Calculated properties

## tetragonal Fr2NbOF5 in I4mm, tetragonal
PBEsol results
volume: 23 A^3/atom

## orthorhombic Si3C in Imm2, orthorhombic
GFN1-xTB (tight binding) results
volume: 16 A^3/atom

## monoclinic Ga2O3, +2.4% biaxial strain in the (100) plane
r2SCAN+D4 results
volume: 11 A^3/atom
lab value: unstrained Ga2O3 (C2/m): volume 10.44 Å³/atom (273 K, diffraction)

## tetragonal Ti3TaRu4 in P4/mmm, tetragonal
PBEsol results
volume: 14 A^3/atom

## orthorhombic NiB in Cmcm, orthorhombic
revTPSS results
volume: 8 A^3/atom
lab value: volume 8.02 Å³/atom (diffraction)

## monoclinic YScIn2N4 in C2/m, monoclinic
r²SCAN results
volume: 13 A^3/atom

## BaO in P42/mnm
SevenNet-0 (machine-learned potential) results
volume: 28 A^3/atom

## rhombohedral TaNbCo3Ag in R3m, rhombohedral
LDA results
volume: 13 A^3/atom

## rhombohedral NaSrSeCl in R3m, rhombohedral
MS2 results
volume: 28 A^3/atom

## tetragonal PbO2 in I4/m, tetragonal
CHGNet 0.3.0 (machine-learned potential) results
volume: 18 A^3/atom
lab value: PbO2 (P42/mnm): volume 13.87 Å³/atom (diffraction)

## hexagonal SiGe in P-6m2, hexagonal, at 3 GPa
PET-OMat-S (machine-learned potential) results
volume: 21 A^3/atom

## tetragonal CaZn2GaAl in I-4m2, tetragonal
HSE06 results
volume: 19 A^3/atom

## rhombohedral Ba8Ni3Pt in R-3m, rhombohedral
SevenNet-0 (machine-learned potential) results
volume: 47 A^3/atom

## monoclinic InGaAl2N3P in Pm, monoclinic
PET-MAD-S 1.6 (machine-learned potential) results
volume: 14 A^3/atom

## Cu2STe in P-4m2, +0.8% biaxial strain in the (100) plane
MACE-MPA-0 (machine-learned potential) results
volume: 21 A^3/atom

## ScInN2 in P-4m2, -0.75% uniaxial strain along [001]
rSCAN results
volume: 15 A^3/atom

## rhombohedral MgCdO2 in R3m, rhombohedral
r²SCAN results
volume: 14 A^3/atom

## 4H hexagonal Ag, +1.2% uniaxial strain along [11-20]
HISS results
volume: 18 A^3/atom
lab value: unstrained Ag (P63/mmc): volume 18.04 Å³/atom (diffraction)

## trigonal AuCuCoSn in P3m1, trigonal, at 15 GPa
r²SCAN results
volume: 15 A^3/atom

## BeHg3S4 in P-43m
PBEsol results
volume: 22 A^3/atom

## tetragonal Li4Pd4Ge in I4/mmm, tetragonal
r2SCAN+rVV10 results
volume: 14 A^3/atom

## InGa4P5 in R3m
PBEsol results
volume: 21 A^3/atom

## trigonal Cs2LiInCl6 in P-3m1, trigonal, -0.75% uniaxial strain along [1-100]
PET-OMat-S (machine-learned potential) results
volume: 31 A^3/atom
lab value: unstrained Cs2LiInCl6 (R-3m): volume 28.02 Å³/atom (diffraction)

## monoclinic PbGe3O8 in P2/m, monoclinic
r²SCAN results
volume: 10 A^3/atom